Calculated properties

Calculations on the (11-20) surface of ordered PbS0.8Se0.2 (space group R-3m) (d_slab = 4.2 Å) with DFT (PBEsol) yield an ionization potential of 4.83 eV.
Calculations on the (11-20) surface of NiPdCo (space group P3m1) (d_slab = 3.9 Å) with MACE-MPA-0 (machine-learned potential) yield a surface energy per unit area of 1.85 J m⁻².
With DFT (PBEsol), we obtain for the (0001) surface of quartz (silicon dioxide) (space group P3_121) (d_slab = 5.4 Å) a surface energy per unit area of 2.37 J m⁻². Experimentally, SiO2 (quartz, P3121) has a mean surface energy of 0.78 J/m² (powder).
With DFT (PBEsol), we obtain for the neutral Sn_Bi defect (site 2 of 4) in a sheet of SnGeBi4Se4Te4 (supercell size: 28 atoms) a separation of the outermost nuclei along the surface normal of 10.81 angstrom, an average displacement of first-nearest-neighbor atoms away from the defect site of -0.007 angstrom and a max. displacement of host atoms of 0.153 angstrom.
With revPBE+D3, we obtain for tin(IV) sulfide (space group Fd-3m) a calculated band gap of 1.33 eV. In experiments on SnS2 (phase not stated), the band gap is 2.18 eV (bulk).
Calculations on the (100) surface of niobium(V) oxide (space group Pmmn) (d_slab = 9.5 Å) with RPBE yield a calculated band gap of 2.06 eV. When bulk Nb2O5 (phase not stated) is measured, the band gap is 3.4 eV (approximate).
With DFT (PBEsol), we obtain for the Se_Te defect (next to 1 La and 4 Lu) in a sheet of LaLuTe6 (+2.4% in-plane biaxial strain, 16.7% Se doping) (remark: doubtful) a DOS within ~0.4 eV of EF of 0.298 states/eV per atom.
With r2SCAN meta-GGA, we obtain for the (100) surface of orthorhombic molybdenum digermanide (d_slab = 9.5 Å) a DOS within ~0.2 eV of EF of 0.524 states/eV per atom.
With DFT (PBEsol), we obtain for the neutral O_i defect in NbTa2C3 (space group I4/mmm) (supercell size: 30 atoms) a max. displacement of host atoms of 0.319 angstrom.
With rVV10, we obtain for theta-TaN (space group P-6m2) a DOS within ~0.4 eV of EF of 0.053 states/eV per atom.
Calculations on the P_S defect (site 5 of 6) in MoWS3Se (space group P3m1) (substitution level 1/18) with PBE+D3(BJ) yield an a-axis length of 3.188 angstrom, a c-axis length of 24.33 angstrom, an avg. dopant–NN distance (3 neighbors) of 2.430 angstrom and a relative change in volume per atom of -0.545 %.
With DFT (PBE), we obtain for the (100) surface of Ni2YGe2 (space group I4/mmm) (d_slab = 6.1 Å) a surface energy per unit area of 1.50 J m⁻².
Calculations on the (11-20) surface of cadmium germanium nitride (space group P3m1) (d_slab = 6.6 Å) with DFT (PBEsol) yield an ionization potential of 5.19 eV.
With DFT-LDA, we obtain for the (100) surface of LiBiSeTe (space group Pmn21) (4.5 Å film) an ionization potential of 5.07 eV.
Calculations on a two-dimensional (2D) nanosheet of BiSbTe3 with SCAN yield an E_vac − E_CBM of 4.50 eV.
With DFT (PBE), we obtain for the (100) surface of Al3Sb2P (space group I-4m2) (d_slab = 6.4 Å) a mean nearest-neighbour distance of 2.533 angstrom, a vertical distance between the film's topmost and bottommost nuclei of 4.925 angstrom and a closest atom–atom distance of 2.374 angstrom.
With r2SCAN meta-GGA, we obtain for Mn substituting for Fe (4-fold site) in Fe3O4 (space group Fd-3m) (1 in 12) (remark: not the ground state) a DOS within ~0.4 eV of EF of 0.594 states/eV per atom, a spin polarization P close to the Fermi level of -43.00 %, a net magnetic moment of the simulation cell (spin only) of 56.37 μB and a maximum site-projected spin moment of 4.368 μB.
Calculations on ordered Zr0.5Ti0.5O2 (space group I4_1/a) with DFT (PBEsol) yield a calculated smallest direct gap of 3.304 eV. In the lab, Zr0.5Ti0.5O2 (alloy, Pbcn) shows a band gap of 3.65 eV (diffuse reflectance at room temperature).
With DFT (PBEsol), we obtain for the (010) surface of gallium-I (d_slab = 7.6 Å) a mean nearest-neighbour distance of 2.628 angstrom, a vertical distance between the film's topmost and bottommost nuclei of 5.561 angstrom and a closest atom–atom distance of 2.562 angstrom.
Calculations on the (11-20) surface of Al2PAs (space group R3m) (7.9 Å film) with HSE06 hybrid DFT yield an ionization potential of 6.02 eV.
With PET-MAD-S 1.6 (machine-learned potential), we obtain for the neutral Al_In defect in InAlGaScO6 (space group R3) (40-site supercell, all Δμ = 0 relative to the elemental phases) a formation energy of -3.12 eV.
With DFT-LDA, we obtain for the (11-20) surface of ordered Cd0.5Zn0.5S (space group P3m1) (d_slab = 7.9 Å) (remark: doubtful: it includes the strain energy of another functional's geometry) a surface energy per unit area of 0.47 J m⁻².
Calculations on the Bi_Cu defect in a sheet of copper(II) oxide (x_Bi = 25%) with DFT (PBEsol) yield a DOS within ~0.4 eV of EF of 0.368 states/eV per atom.
Calculations on the (100) surface of SnHfO4 (space group Cmmm) (d_slab = 10.3 Å) with DFT (PBE) yield an E_vac − E_CBM of 6.23 eV.
With DFT (PBEsol), we obtain for the (100) surface of copper metavanadate (space group P-1) (d_slab = 3.5 Å) a maximum site-projected spin moment of 0.545 μB.
Calculations on beta-MoB (space group Cmcm) with r2SCAN meta-GGA yield an a-axis length of 3.150 angstrom, a unit-cell parameter b of 8.505 angstrom, a c-axis length of 3.084 angstrom, a theoretical density of 8.580 g/cm³, a mean nearest-neighbour distance of 2.083 angstrom and a closest atom–atom distance of 1.847 angstrom. Experimentally, it has a = 3.142, b = 8.496, c = 3.072 Å (on the paper's own axes) and a density of 8.4 g/cm³ (β).
Calculations on the neutral V_Hf defect in Hf3GeO8 (space group P-43m) (24-site supercell, all Δμ = 0 relative to the elemental phases) with MACE-MPA-0 (machine-learned potential) yield a formation energy of 16.49 eV.
With MACE-MPA-0+D3(BJ) (machine-learned potential), we obtain for a two-dimensional (2D) nanosheet of ordered Hf0.8Zr0.2S2 (space group C2/m) (1-layer-thick film) an energy of cleavage of 0.40 J m⁻².
With SevenNet-l3i5 (machine-learned potential), we obtain for Al2PSb (space group R3m) a volume per atom of 25.2 A^3/atom.
With r2SCAN+D3(BJ), we obtain for ordered GaSe0.75S0.25 (space group Cm) an E_form of -0.72 eV atom⁻¹.
With r2SCAN meta-GGA, we obtain for a (110)-oriented film of magnesium telluride (thickness t ≈ 12 Å) an E_vac − E_CBM of 3.93 eV.
Calculations on the (11-20) surface of B82-Zr2Al (space group P63/mmc) (7.3 Å film) with EAM (force field) yield a surface energy per unit area of 1.16 J m⁻².